[r²SCAN] Nb2Fe3Co in P6_3/mmc: site magnetic moment (max.) = 2.62 Bohr magnetons, magnetic polarization J = 1.27 T, abs(P(E_F)) = 18 %, energy by which FM order is favored over the best competing order = 4 meV per magnetic atom
[r2SCAN+U] LuVO3 in Pnma: site magnetic moment (max.) = 1.52 Bohr magnetons, magnetic polarization J = 0.43 T, energy by which FM order is favored over the best competing order = 5 meV per magnetic atom [expt.: ordered moment = 1.2 μB (single crystal, for V, single-crystal neutron diffraction and spherical neutron polarimetry)]